With HSE06+D3, we obtain for triclinic WSBr₄ in No. 2 (at 1 GPa) a lattice constant a of 6.376 Å, a lattice constant b of 7.178 Å, a lattice constant c of 8.315 Å, a density of 5.151 g/cm³, a mean distance to the nearest neighbour of 2.321 Å and a shortest distance from Br to its first shell of neighbours of 2.429 Å. As measured, WSBr4 (P21/c) at ambient pressure has a density of 5.06 g/cm³ (single crystal, X-ray density, X-ray diffraction).
Calculations on ferroelectric thiourea (CH₄N₂S) with HSE06+D3 yield a lattice constant a of 8.454 Å, a lattice constant b of 5.492 Å, a lattice constant c of 7.511 Å, a density of 1.450 g/cm³, a mean distance to the nearest neighbour of 1.139 Å and a shortest distance from N to its first shell of neighbours of 1.010 Å. In experiments on it, a = 8.519 Å (123 K, diffraction, on the paper's own axes).